DFT results

Formula  Symmetry  Case  Method  Remark  Volume [Å³ per atom]  observed
Ag4Au2NbS8Ta  No. 115  -  r²SCAN+SOC  -  27.1  -
Ag2PbSeTe2  Cmc21  -  r²SCAN  -  32.7  -
HgSe4TeZn4  No. 44  -  PBEsol+D3(BJ)  -  23.8  -
B6HfZr2  No. 191  -  MS2  -  10.0  -
Ag2S3Sc2Se  No. 5  biaxially strained by -1% in the (001) plane  PET-OMAD-S (machine-learned potential)  -  23.9  -
Se2Te2TiZr  No. 156  uniaxial strain ∥ [11-20]: +1%  HSE06+D3(BJ)  -  24.3  -
SiTa2  No. 140  -  r²SCAN-L  -  16.1  -
Te  No. 221  -  GGA-PBEsol  doubtful: two programs disagree under PBEsol  31.3  Te (P3221): volume 33.77 Å³/atom (diffraction)
Ce2O2Te  No. 164  -  HSE  -  21.7  Ce2O2Te (I4/mmm): volume 21.57 Å³/atom (diffraction)
BiIn4PSb2  No. 160  -  GGA-PBEsol  -  33.0  -
I2Lu2Pb  No. 166  biaxially strained by -1.5% in the (0001) plane  BEEF-vdW  -  36.3  -
Al2AsGa2P3  No. 156  -  DFT-LDA  -  20.5  -
AgAuIn2O4  No. 187  under an applied pressure of 4 GPa  HISS  -  14.1  -
CdInIr4Si2Sr4  No. 107  -  PET-MAD-S 1.6 (machine-learned potential)  -  24.7  -
LaFeF6  Fm-3m  -  HSE  -  19.4  -
N3TaTi2  No. 186  -  GGA-PBEsol  -  12.2  -
GeNiZr2  No. 11  -  HSE  -  17.8  -
B4InN5  No. 44  under an applied pressure of 3 GPa  GFN1-xTB (tight binding)  doubtful: it relaxed to a cell whose proportions differ from the given one's by over 8%  7.7  -
FeRuSiZr  No. 216  -  HSE  -  13.8  -
F6NO2Ru  No. 65  -  optPBE-vdW  -  13.3  -
bcc Ba  -  biaxially strained by +1.5% in the (001) plane  HSEsol  -  63.6  unstrained Ba (Im-3m): volume 62.50 Å³/atom (5 K, diffraction)
Br6PbRbSb  No. 149  -  HSE  -  42.1  -
GaN2Y  No. 10  -  GGA-PBEsol  -  12.0  -
AlCs2H6K  No. 225  -  PET-OMAD-S (machine-learned potential)  -  16.6  -
ordered CdS0.5Te0.5  No. 115  uniaxial strain ∥ [100]: +1.2%  Stillinger-Weber (force field)  -  29.3  -
HfPTi  No. 189  -  revTPSS  -  15.7  -
RbClF2  C2/m  -  GGA-PBEsol  -  24.8  -
AcKSe2  R-3m  -  r²SCAN  -  34.7  -
CrP4  No. 71  -  PET-OMat-S (machine-learned potential)  -  17.8  -
Pd3Sc2Ti  No. 10  -  HSE  -  17.4  -
kesterite Ag2S4SiZn  -  uniaxial strain ∥ [110]: +1.6%  HISS  -  20.9  -
Mo2S2SeTe  No. 8  biaxially strained by -2% in the (100) plane  rVV10  -  20.4  -